DFT results

When BaBiS2I (space group P2_12_12_1, no. 19) is calculated with r2SCAN meta-GGA, the volumetric mass density is 5.30 g/cm3, the formation energy with respect to competing phases is 55 meV per atom and the cohesive energy is 3.61 eV per atom.
We ran isotropic Eliashberg theory in PBEsol on BaCuS2 (space group P4/nmm, no. 129) and found that its isotropic Eliashberg T_c is 0.0 K.
We ran r2SCAN meta-GGA on Cs2MgHgBr6 (space group Fm-3m) and found that its magnetic moment is 0.00 μB per atom.
We ran r2SCAN meta-GGA on SnSbTe (space group P-3m1, no. 164) and found that its width of the hyperbolic energy window is 0.00 eV, its CIE 1976 a,b chroma is 3, its L* value is 74, its CIELAB a* is 0.00, its b* value is -3 and its solar absorption efficiency of a flat surface is 54 %.
Experiment gives TiTeSe (CdI2 type, P-3m1) a density of 5.79 g/cm³ (X-ray diffraction). When TiTeSe (space group P2_1/m, no. 11) is calculated with r2SCAN meta-GGA, the volumetric mass density is 5.28 g/cm3, the formation energy with respect to competing phases is 9 meV per atom, the cohesive energy is 4.22 eV per atom and the density of states at the Fermi energy is 0.25 per eV per atom.
When Ag2TaSbO6 (space group R-3, no. 148) is calculated with r2SCAN meta-GGA, the volumetric mass density is 8.54 g/cm3 and the cohesive energy is 4.99 eV per atom.
We ran r2SCANh on NaPSe2 (space group Pm, no. 6) and found that its magnetic moment is 0.00 μB per atom.
When Hg3Te2Cl2 (space group I2_13, no. 199) is calculated with r2SCAN+rVV10, averaged at 300 K, the ⟨m_h*⟩ is 2.24 m₀.
In the lab, MgNb2O6 (Pbcn) shows an optical gap of 4.2 eV (single crystal, 15 K, optical absorption edge). When columbite-type MgNb2O6 is calculated with HSE06 hybrid DFT, the calculated band gap is 5.20 eV.
We ran r2SCAN meta-GGA on TaSeS (space group P3m1, no. 156) and found that its spin polarization P of the electric current (P < 0 for minority spin) is 0.0 %, its smallest unscreened plasma frequency for any polarisation direction is 2.25 eV, its ω_p (maximum over directions) is 5.40 eV, its electron mean free path–resistivity product λρ_0 is 13.9 10⁻¹⁶ Ω m², its best-axis resistivity scaling figure of merit ρ_0 × λ is 10.4 10⁻¹⁶ Ω m² and its ρ_0λ along the worst transport axis is 43.9 10⁻¹⁶ Ω m².
We ran r2SCAN meta-GGA on YCu2 (space group P6/mmm, no. 191) and found that its width of the hyperbolic energy window is 0.00 eV, its CIE 1976 a,b chroma is 27, its L* value is 87, its CIELAB a* is 2, its b* value is 27 and its lowest plasma energy ħω_p over all polarisations is 4.57 eV.
We ran r2SCAN+rVV10 on CsCuO (space group Cmcm, no. 63) and found that its static dielectric constant ε_0 is 8.9.
When PtGaAl (space group F-43m) is calculated with r2SCAN meta-GGA, the volumetric mass density is 9.37 g/cm3, the formation energy with respect to competing phases is 8 meV per atom, the cohesive energy is 4.84 eV per atom and the density of states at the Fermi energy is 0.36 per eV per atom.
We ran r2SCAN meta-GGA on La5Al (space group P-62m, no. 189) and found that its average volume per atom is 32.7 Å³/atom.
We ran r2SCAN meta-GGA on VS3 (space group Ama2, no. 40) (remark: the magnetic order is undecided) and found that its magnetic moment is 0.00 μB per atom.
When AuScSe2 (space group R-3m, no. 166) is calculated with r2SCAN meta-GGA, the average volume per atom is 26.1 Å³/atom.